First-principles data

Compound	Symmetry	Functional	Mean atomic volume [A^3/atom]	expt.
CaIn2P2 (calcium indium phosphide)	R-3m	PET-OMat-S+D3(BJ) (machine-learned potential)	24	CaIn2P2 (P63/mmc): volume = 24.39 Å³/atom (90 K, diffraction)
ZrMoCo4	F-43m	SevenNet-l3i5 (machine-learned potential)	13	-
2H-VTe2	-	rVV10	27	VTe2 (C2/m): volume = 24.47 Å³/atom (diffraction)
intermetallic Pt8Ga	I4/mmm	GFN1-xTB (tight binding)	17	-